DFT results

Formula; Space group; System; Method; Remark; Result; experiment
C2NO3Y6; #12; pressurized to 6 GPa; SevenNet-0 (machine-learned potential); -; lowest q = 0 optical phonon frequency ν_opt (minus sign if imaginary) 119.8 1/cm; -
Li2TlPBr6; R-3; -; LDA; -; mean atomic volume 27.1 Å3/atom; -
KNaPRb; #186; -; r²SCAN; -; ΔH_f -0.38 eV atom⁻¹; -
ordered InAs0.75P0.25; #8; -; r²SCAN+rVV10; -; mean atomic volume 27.4 Å3/atom; -
CuCd2GaSe4; I-4; -; PET-MAD-S 1.6 (machine-learned potential); -; ΔH_f -0.66 eV atom⁻¹; -
CsF6RbS; #156; -; HSE06; without LO-TO splitting; highest Γ-point phonon frequency 678 1/cm; -
BCs3S3; #176; -; GGA-PBEsol; -; "average ε_∞ 2.479; orientationally averaged refractive index in the long-wavelength limit 1.575; optical birefringence (extraordinary minus ordinary) -0.005"; -
GaZn2; #164; -; GGA-PBEsol; -; ρλ along the c-axis 8.735 10⁻¹⁶ Ω m²; -
GaRu8; #139; -; SevenNet-l3i5 (machine-learned potential); -; "arithmetic mean of the Voigt and Reuss shear moduli 67.91 GPa; isotropic Young's modulus in the Voigt–Reuss–Hill (VRH) scheme 189.0 GPa; C11 374.9 GPa; C12 234.3 GPa; C13 261.2 GPa; C33 349.9 GPa"; -
BaMg4La; F-43m; -; LAK; -; N(E) within ~0.2 eV of E_F 0.846 states/eV per atom; -
BeS4Te2Zn5; #156; -; r²SCAN+SOC; doubtful: it includes the strain energy of another functional's geometry; ΔH_f -0.79 eV atom⁻¹; -
In2O3; #51; -; r²SCAN; -; mean atomic volume 13.2 Å3/atom; In2O3 (R-3c): volume 12.61 Å³/atom (diffraction)
As3Mg2PSi2; #5; -; HSE06; -; mean atomic volume 22.6 Å3/atom; -
CuPSe; #31; -; GGA-PBEsol; -; mean atomic volume 17.0 Å3/atom; -
W8Hg; I4/mmm; +2.4% uniaxial strain along [001]; GGA-PBEsol; -; mean atomic volume 16.3 Å3/atom; -
Ca2CdO3; #164; -; r²SCAN; -; low-frequency dielectric constant 14.8; -
TiS2; Pca21; -; GGA-PBEsol; -; lowest q = 0 optical phonon frequency ν_opt (minus sign if imaginary) 105.5 1/cm; -
HfW2O8; P-3m1; +0.8% biaxial strain in the (0001) plane; r²SCAN+D3(BJ); without LO-TO splitting; highest Γ-point phonon frequency 1053 1/cm; -
wurtzite Si0.5Ge0.5; -; pressurized to 2 GPa; GFN1-xTB (tight binding); -; theoretical lowest direct band-gap energy E_dir 1.119 eV; -
Au3Ni; #123; -; GGA-PBEsol; -; lowest q = 0 optical phonon frequency ν_opt (minus sign if imaginary) 75.76 1/cm; -
AlGa2InSb4; #38; -; GGA-PBEsol; -; bulk modulus B 49 GPa; -
O2RbSc; #194; pressurized to 6 GPa; HSE06; -; theoretical E_gap 5.10 eV; -
FeGaMn2; #123; -; BEEF-vdW; doubtful; lowest q = 0 optical phonon frequency ν_opt (minus sign if imaginary) 139.1 1/cm; -
SbSc2Te; #160; -; PET-OMat-S (machine-learned potential); -; ΔH_f -1.01 eV atom⁻¹; -
Bi2O2S3Sr2; #12; -; r²SCAN; -; ΔH_f -1.73 eV atom⁻¹; -
AgCu; Pm-3m; -; RPA@r²SCAN; -; ΔH_f 0.10 eV atom⁻¹; -
O5SbV; #15; -; GGA-PBEsol; -; electron effective mass 1.40 m_e; -
Cd2Zn3S4Se; I-4m2; on the lattice of Mg2Zn3S4Se; HSE06; -; theoretical lowest direct band-gap energy E_dir 2.452 eV; -
Bi2O6S; #68; -; GGA-PBEsol; -; "average ε_∞ 5.260; orientationally averaged refractive index in the long-wavelength limit 2.293"; -
C2TaTi3; #6; -; r²SCAN; -; "N(E) within ~0.2 eV of E_F 0.688 states/eV per atom; intraband plasma frequency ω_p (isotropic average) 4.063 eV; bulk resistivity × MFP, directional mean 10.72 10⁻¹⁶ Ω m²"; -
CuMgPdZn; #216; -; r²SCAN; -; ΔH_f -0.36 eV atom⁻¹; -
Si3C2Ge; I-4m2; -; HSE06; -; theoretical E_gap 0.00 eV; -